{"formula": "monoclinic PtLi₂S₃", "sg": "C2/m", "xc": "r2SCAN", "total magnetic moment per atom [μB/atom]": 0.00}
{"formula": "tetragonal SnCdFr₂Po₄", "sg": "I-42m", "xc": "r2SCAN+rVV10", "total magnetic moment per atom [μB/atom]": 0.00}
{"formula": "TiRhAs", "sg": "P-62m", "xc": "r2SCAN+rVV10", "ρ [g/cm^3]": 8.39, "E_hull (compound itself excluded from the hull) [meV per atom]": 77, "E_coh [eV per atom]": 5.53, "total density of states (TDOS) at E_F [per eV per atom]": 0.43}
{"formula": "orthorhombic HoO₂H", "sg": "Pmn2₁", "xc": "r2SCAN", "formation energy per atom [eV per atom]": -2.86}
{"formula": "orthorhombic GaAsTe", "sg": "Pmc2₁", "xc": "rev-vdW-DF2", "V/N [Å^3/atom]": 29.5}
{"formula": "rhombohedral SnLa₂Cl₂", "sg": "R-3m", "xc": "r2SCAN+rVV10", "ρ [g/cm^3]": 4.78, "E_hull (compound itself excluded from the hull) [meV per atom]": 77, "E_coh [eV per atom]": 4.82}
{"formula": "C14 Cr₂Ti", "xc": "r2SCAN", "V/N [Å^3/atom]": 13.2, "experiment": "volume 14.05 Å³/atom (diffraction)"}
{"formula": "cubic UGdK₂O₆", "sg": "Fm-3m", "xc": "r2SCAN+U", "theoretical VBM–CBM gap [eV]": 0.00}
{"formula": "trigonal AuCuBa₂As₂", "sg": "P-3m1", "xc": "HSE06", "V/N [Å^3/atom]": 26.6}
{"formula": "tetragonal Mn₂LuGe₂", "sg": "I4/mmm", "xc": "PBE", "formation energy per atom [eV per atom]": -0.42}
{"formula": "Mn2TlAsTe", "sg": "I4mm", "xc": "r2SCANh", "maximum local moment m_max [Bohr magnetons]": 4.22, "saturation magnetization [T]": 0.00, "ferromagnetic stabilization energy relative to the lowest competing magnetic order [meV per magnetic atom]": -303}
{"formula": "trigonal FeAsO₄", "sg": "P3₁21", "xc": "r2SCAN", "V/N [Å^3/atom]": 14.8, "experiment": "FeAsO4 (P21/c): volume 12.36 Å³/atom (diffraction)"}
{"formula": "ScMo2Sn6", "sg": "C222", "xc": "r2SCAN", "compression modulus [GPa]": 109}
{"formula": "V4Mo3Sn", "sg": "Im-3m", "xc": "PBE", "V/N [Å^3/atom]": 15.1}
{"formula": "Tm2MgS4", "sg": "Fd-3m", "xc": "PBE", "ρ [g/cm^3]": 4.82, "E_hull (compound itself excluded from the hull) [meV per atom]": -6}
{"formula": "hexagonal TaTlSe₂", "sg": "P-6m2", "xc": "r2SCAN", "V/N [Å^3/atom]": 25.1}
{"formula": "GeCH6", "sg": "Cmc21", "xc": "r2SCAN+D4", "formation energy per atom [eV per atom]": -0.04}
{"formula": "monoclinic TbCsS₂", "sg": "C2/c", "xc": "r2SCAN", "formation energy per atom [eV per atom]": -1.90}
{"formula": "tetragonal FeNaO₂", "sg": "P4₁2₁2", "xc": "r2SCAN+U", "maximum altermagnetic splitting ΔE_max [eV]": 0.26, "mean altermagnetic spin-splitting energy ⟨ΔE⟩ [eV]": 0.026, "E(lowest non-altermagnetic order) − E(lowest altermagnetic order) [meV per magnetic atom]": 64.8}
{"formula": "rhombohedral MnCdBi₂O₆", "sg": "R3", "xc": "r2SCAN+rVV10", "ρ [g/cm^3]": 8.69, "E_hull (compound itself excluded from the hull) [meV per atom]": 88, "E_coh [eV per atom]": 4.19}
{"formula": "orthorhombic FeSe", "sg": "Pnma", "xc": "r2SCAN", "ρ [g/cm^3]": 6.55, "E_hull (compound itself excluded from the hull) [meV per atom]": 130, "E_coh [eV per atom]": 3.88, "total density of states (TDOS) at E_F [per eV per atom]": 0.09, "experiment": "FeSe (P4/nmm): density 6.7 g/cm³ (300 K), cohesive energy 707 kJ/mol (heats of formation)"}
{"formula": "LuAgF4", "sg": "P-1", "xc": "HSE06", "V/N [Å^3/atom]": 12.8}
{"formula": "Ra3Ba5Pb4", "sg": "Pm", "xc": "r2SCAN+rVV10", "compression modulus [GPa]": 20}
{"formula": "rhombohedral LaTlSe₂", "sg": "R-3m", "xc": "HSEsol", "theoretical direct band gap [eV]": 2.58, "ρ [g/cm^3]": 6.69, "E_hull (compound itself excluded from the hull) [meV per atom]": 1}
{"formula": "matlockite-type BaIF", "xc": "an optimally tuned hybrid with spin-orbit coupling", "theoretical VBM–CBM gap [eV]": 6.10}
{"formula": "LaAu2Sn", "sg": "R-3m", "case": "no spin", "xc": "r2SCAN", "compression modulus [GPa]": 81}
{"formula": "cubic MnOs₂Si", "sg": "Fm-3m", "xc": "PBE", "V/N [Å^3/atom]": 13.1}
{"formula": "orthorhombic GaTeI", "sg": "Pnnm", "xc": "r2SCANh", "theoretical VBM–CBM gap [eV]": 2.40}
{"formula": "tetragonal Rh₄Ru₂Hf₂B", "sg": "I4/mmm", "xc": "r2SCAN", "rigidity modulus [GPa]": 128, "modulus of elasticity [GPa]": 329}
{"formula": "Zr(HPO3)2", "sg": "P-3m1", "xc": "r2SCAN+D4", "E_exfol [meV/Å²]": 15.2, "IP of the freestanding monolayer [eV]": 6.92, "net magnetic moment per unit area of a freestanding monolayer [μB per nm²]": 0, "theoretical minimum vertical gap of the isolated monolayer minus its band gap [eV]": 0.00, "theoretical bandgap difference ΔE_g (isolated layer minus bulk crystal) [eV]": 0.07}
{"formula": "cubic NaGeH₃", "sg": "P2₁3", "xc": "r2SCAN", "theoretical direct band gap [eV]": 2.48}
{"formula": "rhombohedral Pt₂KS₃", "sg": "R-3m", "xc": "r2SCAN+rVV10", "theoretical direct band gap [eV]": 1.35}